DFT results

According to r2SCAN, AlLu3O6 (#148) has a volume of 12.4 Å³ per atom. According to r2SCAN, O9Ta2Te2 (#14) has a volume of 14.9 Å³ per atom. In experiments on O9Ta2Te2 (P21/c), the volume is 14.55 Å³/atom (diffraction). According to r2SCAN, Ge3HfPRh6 (#187) has a volume of 14.7 Å³ per atom. At the r2SCAN level, BaP3 (#14) shows a volume of 25.4 Å³ per atom. At the r2SCAN level, Co2TaAl (Fm-3m) shows a volume of 13.0 Å³ per atom. At the r2SCAN level, In3Na3O8Pd (#12) shows a volume of 12.8 Å³ per atom. At the r²SCAN+U+rVV10 level, S3Zr (#11) shows a volume of 20.9 Å³ per atom. At the r²SCAN+rVV10 level, Ag2GeMgS4 (#82) shows a volume of 22.1 Å³ per atom. At the r2SCAN level, Co5Sc4Ti (#123) shows a volume of 15.0 Å³ per atom. According to r2SCAN, AgF5Li2 (#15) has a volume of 11.7 Å³ per atom. At the r²SCAN+U level, B2Ni5O10Si (#62) shows a volume of 9.0 Å³ per atom. According to HSE06, PbZr2O2 (I4/mmm) has a volume of 16.1 Å³ per atom. At the r2SCAN level, Pd2PtCu (Cmmm) shows a volume of 14.3 Å³ per atom. At the r2SCAN level, Be15Ni2Ta2 (#166) shows a volume of 9.0 Å³ per atom. According to r2SCAN, double perovskite La2NaO6Ru has a volume of 13.3 Å³ per atom. Experimentally, it has a volume of 13.24 Å³/atom (diffraction). According to r2SCAN, CuGeTb (#186) has a volume of 19.1 Å³ per atom.